Simulation summary

Q: What does HSE06 give for CoS2 [Pa-3]?
A: The net magnetic moment μ is 0.33 μ_B/atom.
Experiment gives it a saturation moment per atom of 0.31 μB.

Task: estimate the r2SCAN result for Mn2AlB2 MAB phase [Cmmm].
Answer: net magnetic moment μ 0.19 μ_B/atom

Task: estimate the r2SCAN result for TiCrO3F2 [Cmcm].
Answer: net magnetic moment μ 0.29 μ_B/atom

Q: What does r2SCAN give for hcp cobalt [P6_3/mmc]?
A: The net magnetic moment μ is 1.77 μ_B/atom.
Measurements on Co (P63/mmc) find a saturation moment per atom of 1.715 μB (hcp, 0 K).

Task: estimate the WC result for L10 iron platinum [P4/mmm] (external pressure of 10 GPa).
Answer: net magnetic moment μ 1.59 μ_B/atom
Experimentally, FePt (P4/mmm) at ambient pressure has a net moment of 1.7 μB/atom.

Q: What does rev-vdW-DF2 give for FeP (iron monophosphide) [Pnma] (with the lattice vectors of FeAs)?
A: The net magnetic moment μ is 0.00 μ_B/atom.

Task: estimate the PBEsol result for RuNi2Ge [Fm-3m] (with the lattice vectors of RuNi2Sn).
Answer: net magnetic moment μ 0.20 μ_B/atom

Task: estimate the PBE+U result for MgTlVO4 [Pnma].
Answer: net magnetic moment μ 0.00 μ_B/atom

Task: estimate the PBE result for ZrVN2 [P4/mmm] (+0.75% uniaxial strain along [110]).
Answer: net magnetic moment μ 0.29 μ_B/atom

Q: What does LDA give for Sc2CuS3Se [P-6m2] (-1.5% uniaxial strain along [11-20])?
A: The net magnetic moment μ is 0.05 μ_B/atom.

Task: estimate the r2SCAN result for CrFePt2 [P4/mmm].
Answer: net magnetic moment μ 0.00 μ_B/atom

Task: estimate the RPBE result for Co2Ni2Ag [R-3m].
Answer: net magnetic moment μ 0.94 μ_B/atom

Task: estimate the PBEsol result for MnNiTe2 [P-3m1].
Answer: net magnetic moment μ 0.82 μ_B/atom

Task: estimate the PBE+D3(BJ) result for Fe2SeTe [P4/nmm] (+3% uniaxial strain along [110]).
Answer: net magnetic moment μ 0.94 μ_B/atom

Task: estimate the PBE result for Fe9Pt2Ge [Cmmm] (-1.5% uniaxial strain parallel to [100]).
Answer: net magnetic moment μ 1.92 μ_B/atom

Q: What does PBE+SOC give for Fe2Rh3In [P-3m1] ((11-20) biaxial strain, ε = +1%)?
A: The net magnetic moment μ is 1.40 μ_B/atom.

Task: estimate the PBEsol result for SrEuTi2O6 [Fm-3m] (external pressure of 12 GPa).
Answer: net magnetic moment μ 0.68 μ_B/atom

Q: What does MS2 give for LiFe6SnGe3 [R3m] (-2.4% (0001) biaxial strain, out-of-plane dimension fixed)?
A: The net magnetic moment μ is 0.82 μ_B/atom.

Q: What does r2SCAN give for Ca4Co6MoO16 [Fmm2]?
A: The net magnetic moment μ is 0.00 μ_B/atom.

Q: What does PBEsol give for BiFeO3 (bismuth ferrite) [R3c] (FM spin arrangement)?
A: The net magnetic moment μ is 0.66 μ_B/atom.
Experiment gives BiFeO3 (perovskite) a saturation moment per atom of 0.01 μB (in a saturating field, 5 K, weak ferromagnetism of canted antiferromagnet, epitaxial film, SQUID magnetometry).

Q: What does PBEsol give for a 2D form of Cr2PbGeI2 (+0.5% in-plane biaxial strain)?
A: The net magnetic moment μ is 1.36 μ_B/atom.

Q: What does PBEsol give for Mo2IrCo [P3m1]?
A: The net magnetic moment μ is 0.15 μ_B/atom.

Q: What does r2SCAN give for RbCoP3O9 [P-6c2]?
A: The net magnetic moment μ is 0.00 μ_B/atom.

Q: What does PBE+U give for K2NiSn2O6 [C222_1]?
A: The net magnetic moment μ is 0.18 μ_B/atom.

Q: What does PBE+U give for K2CoO2 [P2_1/c]?
A: The net magnetic moment μ is 0.00 μ_B/atom.

Q: What does PBE+U give for Rb4MgCo3F12 [Im-3m]?
A: The net magnetic moment μ is 0.15 μ_B/atom.

Task: estimate the PBEsol result for LaBi2FeO6 [R3] (at 10 GPa).
Answer: net magnetic moment μ 0.50 μ_B/atom

Q: What does r2SCAN give for Y2MnIrPb2 [P-4m2] (with the lattice vectors of Y2MnCoPb2)?
A: The net magnetic moment μ is 0.69 μ_B/atom.

Task: estimate the PBE result for Ba4AlFeNb2O12 [Amm2].
Answer: net magnetic moment μ 0.25 μ_B/atom

Task: estimate the PBE+U result for Cs2RbCr2F9 [P6_3/mmc].
Answer: net magnetic moment μ 0.00 μ_B/atom

Q: What does LDA give for Fe3RhN [Pm-3m] (remark: doubtful)?
A: The net magnetic moment μ is 1.34 μ_B/atom.
Experiment gives Fe3RhN (Pm-3m) a saturation moment per atom of 1.66 μB (powder, saturation magnetisation).

Q: What does r2SCAN give for Na3CoNiO4 [Cmcm]?
A: The net magnetic moment μ is 0.22 μ_B/atom.